crystal & space group & case & experiment & theory & remark & result \\
\hline
rhombohedral CdZnSe$_{2}$ & R3m, rhombohedral & under biaxial strain of +2% in the (0001) plane, other dimensions fixed & unstrained CdZnSe2 (alloy, F-43m): band gap 2.1 eV (experimental value quoted from Adachi's 2009 compilation) & DD-RSH-CAM & - & calculated min. direct gap 1.851 eV \\
ZnNi2In & P4/mmm & - & - & HSE & - & cell volume per atom 14 A^3/atom \\
hexagonal Cu$_{2}$Zn$_{4}$GeSi & P$\bar{6}$m2, hexagonal & - & - & MACE-MPA-0 (machine-learned potential) & - & formation energy per atom 0.1 eV per atom \\
rutile TiO2 & P42/mnm & +1.8% shear strain between [110] and [001] & - & GGA-PBEsol & - & E(ε) − E(0) 1.259 meV/atom; shear stress σ$_{s}$ 2.161 GPa \\
Ti3InO & Pm-3m & - & - & TASK & - & calculated energy gap 0.0 eV \\
monoclinic Au$_{2}$AgNiIn$_{2}$ & C2, monoclinic & ε$_{biax}$ = +1% in the (010) plane & - & GGA-PBEsol & - & N(E) within ~0.2 eV of E$_{F}$ 0.446 states/eV per atom; E(ε) − E(0) 1.424 meV/atom; mean in-plane normal stress in the tension-positive convention 1.269 GPa \\
tetragonal Ba$_{2}$RuCuN & P4/mmm, tetragonal & - & - & PBEsol+DMFT & - & long-time d-shell moment in the paramagnet (maximum over sites) 0.154 μ_B; maximum instantaneous local moment of a d shell 1.439 μ_B; effective mass enhancement 1.117 \\
hexagonal Sn$_{2}$Se & P6$_{3}$/mmc, hexagonal & - & - & r²SCAN+SOC & doubtful: it includes the strain energy of another functional's geometry & formation energy per atom 0.0 eV per atom \\
wurtz-stannite Ag$_{2}$ZnSiS$_{4}$ & - & - & - & PET-OMat-S (machine-learned potential) & - & compression modulus 59 GPa \\
Ag3NbS4 & P-43m & - & - & GGA-PBEsol & - & static k value 6 \\
trigonal HfV$_{2}$S$_{4}$Se$_{2}$ & P$\bar{3}$m1, trigonal & using the TiV$_{2}$S$_{4}$Se$_{2}$ cell parameters & - & rVV10 & - & lowest ω$_{opt}$(Γ) (< 0 if imaginary) 27.62 cm⁻¹ \\
A15 Nb$_{3}$Sn & Pm$\bar{3}$n, cubic & - & - & LAK & - & N(E) within ~0.2 eV of E$_{F}$ 1.397 states/eV per atom \\
orthorhombic Zn$_{3}$SeTe$_{2}$ & Imm2, orthorhombic & - & - & MS2 & - & direction-averaged hole mass m$_{h}$ (harmonic mean) 0.230 m_e \\
PdNO2F6 & Cmmm & at 1.5 GPa & - & rVV10 & - & N(E) within ~0.2 eV of E$_{F}$ 0.620 states/eV per atom; DOS spin polarization near E$_{F}$ -62.04 %; largest atomic spin magnetic moment 0.348 μ_B \\
tetragonal Co$_{2}$FePd$_{5}$ & I4/mmm, tetragonal & - & - & r²SCAN & without LO-TO splitting & highest optical phonon frequency at Γ 231 cm⁻¹ \\
ZrCu2Ga & Fm-3m & - & - & GGA-PBEsol & - & cell volume per atom 15 A^3/atom \\